MgMnIn4S8 in No. 160, P_{S} (next to 3 In and 1 Mg), 1 of 16 replaced
functional: DFT (PBEsol)
remark: not the ground state
density of electronic states g(E) within roughly 0.4 eV on either side of the Fermi level: 0.164 states/eV per atom
spin polarisation in the vicinity of the Fermi level: 78.48 %
net magnetic moment of the simulation cell (spin only): 8.955 μB
largest on-site spin moment: 4.004 μB

Ti8C4O3 in No. 12
functional: HISS
density of electronic states g(E) within roughly 0.4 eV on either side of the Fermi level: 0.304 states/eV per atom

Sr2Ag3Zn4Sn in No. 21, Cd_{Zn} (site 1 of 3), 1 of 12 replaced
functional: DFT (r2SCAN)
density of electronic states g(E) within roughly 0.4 eV on either side of the Fermi level: 0.432 states/eV per atom

γ′-TaCo3, Re_{Ta}, 1 of 8 replaced
functional: SCAN
density of electronic states g(E) within roughly 0.4 eV on either side of the Fermi level: 0.745 states/eV per atom

VMo in No. 227, neutral Va_{V}, 32-atom host supercell
functional: DFT (PBEsol)
density of electronic states g(E) within roughly 0.4 eV on either side of the Fermi level: 0.915 states/eV per atom

La2Rh4AgAs3 in No. 115, neutral Ag_{La}, 30-atom host supercell
functional: r²SCAN+SOC
density of electronic states g(E) within roughly 0.4 eV on either side of the Fermi level: 0.512 states/eV per atom

Ba3Fe2SnO9 in No. 123, Cr_{Fe}, 1 of 4 replaced
functional: DFT (r2SCAN)
remark: doubtful: the run may have ended in a false, metastable or unconverged electronic or spin state
density of electronic states g(E) within roughly 0.4 eV on either side of the Fermi level: 0.151 states/eV per atom
spin polarisation in the vicinity of the Fermi level: 85.73 %
largest on-site spin moment: 3.802 μB

MgY8S4 in C2/m
functional: SG4
density of electronic states g(E) within roughly 0.4 eV on either side of the Fermi level: 0.787 states/eV per atom

D019 WCo3, Ir_{W}, 1 of 6 replaced
functional: TM
density of electronic states g(E) within roughly 0.4 eV on either side of the Fermi level: 0.835 states/eV per atom
spin polarisation in the vicinity of the Fermi level: 4.15 %
net magnetic moment of the simulation cell (spin only): 10.16 μB
largest on-site spin moment: 0.655 μB

SrAl4Ga2 in No. 25
functional: r²SCAN-L
density of electronic states g(E) within roughly 0.4 eV on either side of the Fermi level: 0.289 states/eV per atom

Cr3Si-type Ti3Pt, substitutional vanadium on the Ti site, 1 of 24 replaced
functional: hybrid DFT (HSE06)
density of electronic states g(E) within roughly 0.4 eV on either side of the Fermi level: 0.796 states/eV per atom

low-temperature orthorhombic La2NiO4
functional: optB86b-vdW
density of electronic states g(E) within roughly 0.4 eV on either side of the Fermi level: 0.264 states/eV per atom
spin polarisation in the vicinity of the Fermi level: -44.45 %
largest on-site spin moment: 0.493 μB
experimental value: ordered moment = 1.7 μB (for Ni, roughly, by neutron diffraction)

V5W2Cr in No. 139
functional: DFT (PBEsol)
density of electronic states g(E) within roughly 0.4 eV on either side of the Fermi level: 1.105 states/eV per atom

A15 Nb3Ge in No. 223
functional: r²SCAN+rVV10
density of electronic states g(E) within roughly 0.4 eV on either side of the Fermi level: 1.040 states/eV per atom

ordered Hf3.5Zr0.5N3 in No. 6
functional: hybrid DFT (HSE06)
density of electronic states g(E) within roughly 0.4 eV on either side of the Fermi level: 0.245 states/eV per atom

FeIr4Co3 in C2/m
functional: hybrid DFT (HSE06)
density of electronic states g(E) within roughly 0.4 eV on either side of the Fermi level: 0.555 states/eV per atom
spin polarisation in the vicinity of the Fermi level: 7.98 %
largest on-site spin moment: 3.552 μB

ordered Ge0.125Si0.875 in No. 166, As_{Ge}, +0.8% (0001) biaxial strain ({111} of the parent cubic lattice), 25% As-doped
functional: WC
density of electronic states g(E) within roughly 0.4 eV on either side of the Fermi level: 0.446 states/eV per atom

YAu4Sn in No. 123
functional: DFT (r2SCAN)
density of electronic states g(E) within roughly 0.4 eV on either side of the Fermi level: 0.335 states/eV per atom

Nb2WVS8 in No. 25, neutral Va_{S} (site 1 of 4), 24-atom host supercell
functional: DFT (LDA)
density of electronic states g(E) within roughly 0.4 eV on either side of the Fermi level: 0.565 states/eV per atom

Co2Ni2GeSi3 in Pm, Pt substituting for Co (10-fold site), 1 in 8
functional: DFT (LDA)
density of electronic states g(E) within roughly 0.4 eV on either side of the Fermi level: 0.343 states/eV per atom

Ag4CuIn3 in No. 156, neutral Vac_{Cu}, 32-atom host supercell
functional: hybrid DFT (HSE06)
remark: doubtful
density of electronic states g(E) within roughly 0.4 eV on either side of the Fermi level: 0.253 states/eV per atom

Au9Ag2Sn in No. 123, neutral Vac_{Ag}, 24-atom host supercell
functional: DFT (r2SCAN)
density of electronic states g(E) within roughly 0.4 eV on either side of the Fermi level: 0.339 states/eV per atom

SrCa5Zn6 in Cmmm
functional: hybrid DFT (HSE06)
density of electronic states g(E) within roughly 0.4 eV on either side of the Fermi level: 0.555 states/eV per atom

La2Pd3AgP4 in No. 21, Au_{Pd} (4-fold site), 1 of 9 replaced
functional: hybrid DFT (HSE06)
density of electronic states g(E) within roughly 0.4 eV on either side of the Fermi level: 0.256 states/eV per atom

Ca3InO in No. 221
functional: DFT (r2SCAN)
density of electronic states g(E) within roughly 0.4 eV on either side of the Fermi level: 0.512 states/eV per atom

MoRuCoAl9 in R3, Ni substituting for Co, 1 in 4
functional: DFT (r2SCAN)
density of electronic states g(E) within roughly 0.4 eV on either side of the Fermi level: 0.269 states/eV per atom
spin polarisation in the vicinity of the Fermi level: -20.10 %
largest on-site spin moment: 1.312 μB

Sr2Rh3PtGa4 in P-4m2, neutral Ga vacancy (site 2 of 3), 30-atom cell
functional: DFT (PBEsol)
density of electronic states g(E) within roughly 0.4 eV on either side of the Fermi level: 0.382 states/eV per atom

Sc3AuAl2 in No. 123
functional: DFT (r2SCAN)
density of electronic states g(E) within roughly 0.4 eV on either side of the Fermi level: 0.667 states/eV per atom
Voigt–Reuss–Hill shear modulus: 43.21 GPa
Hill-averaged Young's modulus: 111.9 GPa
C11: 118.2 GPa
C12: 83.45 GPa
C13: 74.20 GPa

Zr3In in No. 194, Tl_{In} (site 2 of 2), 1 of 8 replaced
functional: HISS
density of electronic states g(E) within roughly 0.4 eV on either side of the Fermi level: 0.685 states/eV per atom

Al3N2As in P3m1, neutral As vacancy (site 2 of 2), 48-atom cell
functional: MS-B86bl
density of electronic states g(E) within roughly 0.4 eV on either side of the Fermi level: 0.097 states/eV per atom

SrRh2O6 in No. 162, neutral Sr_{i}, 27-atom host supercell
functional: r²SCAN+D3(BJ)-ATM
density of electronic states g(E) within roughly 0.4 eV on either side of the Fermi level: 0.453 states/eV per atom
spin polarisation in the vicinity of the Fermi level: -47.76 %
net magnetic moment of the simulation cell (spin only): 9.953 μB
largest on-site spin moment: 0.818 μB

Y4SnPTe2 in No. 10, I_{Te} (site 1 of 2), 1 of 8 replaced
functional: hybrid DFT (HSE06)
density of electronic states g(E) within roughly 0.4 eV on either side of the Fermi level: 0.291 states/eV per atom